Computed values

## Sr2MgMoO6 (No. 225)
r²SCAN + SOC results
r2SCAN band gap with spin-orbit coupling: 2.42 eV
measured: Sr2MgMoO6 (I4/m): band gap 2.7 eV (powder, diffuse reflectance)